GdBiTe₃ (space group R3m) by HSE06 hybrid DFT -> calculated band gap 1.39 eV
Zr₁₀Al₆N₂Cl (space group C2/m), ISPIN = 1 by r2SCAN meta-GGA -> calculated band gap 0.00 eV
OsSi₁₅C₁₆ (space group Cm) by HSE06 hybrid DFT -> calculated band gap 1.88 eV
Hg8Zn7NiO16 (space group R-3m) by r2SCANh -> calculated band gap 1.87 eV
Ag2ZnSiTe4 (space group I-42m) by DD-r2SCANH with spin-orbit coupling -> calculated band gap 0.80 eV
Li₂VSiO₅ (space group P4/nmm) by HSE06 hybrid DFT -> calculated band gap 4.02 eV
Rb₂Cu₂SnTe₄ (space group Fmm2) by HSE06 hybrid DFT -> calculated band gap 0.91 eV
Fe₃Ga₂Si₄ (space group Cmcm) by HSE06 hybrid DFT -> calculated band gap 0.00 eV
Cd₃₁Be₈NbTe₄₀ (space group P1) by HSE06 hybrid DFT -> calculated band gap 0.87 eV
Sr₂PoTe (space group P4/nmm) by HSE06 hybrid DFT -> calculated band gap 2.31 eV
Al4SiC4 (space group P63mc), start: r²SCAN by GW (G₀W₀@r2SCAN) -> calculated band gap 2.21 eV; vs experiment: band gap = 2.5 eV (hexagonal wurtzite-type Al4SiC4, phase modulated spectroscopic ellipsometry)
ordered In₀.₂₅Al₀.₇₅P (space group P4̄3m) by HSE06 hybrid DFT -> calculated band gap 2.40 eV
Y₂AgTe (space group Cmcm) by r2SCAN meta-GGA -> calculated band gap 0.00 eV
anti-bixbyite Mg₃N₂ by HSE06 hybrid DFT -> calculated band gap 2.75 eV; vs experiment: band gap = 2.8 eV
NdSbO₄ (space group P2₁/c) by HSE06 hybrid DFT (remark: 4f levels left out) -> calculated band gap 4.28 eV
Sr₅Cd₃ (space group I4/mcm) by HSE06 hybrid DFT -> calculated band gap 0.00 eV